Formula, Space group, Functional, Result, experiment
YAl(HF2)3F3, "R3, No. 146", r2SCAN, net magnetic moment μ 0.00 μB/atom, -
BiBr3, "P63/mmc, No. 194", r²SCAN+D4, atomic volume 74.2 Å³ per atom, BiBr3 (C2/m): volume = 36.37 Å³/atom (diffraction)
Cs3ZnP2H, Cm, r2SCAN, enthalpy of formation -0.44 eV/atom, -
K4Co3F12, "C2/m, No. 12", r²SCAN+U, theoretical density 3.60 g/cc; signed distance to the hull of all other phases (positive above) 1 meV per atom, -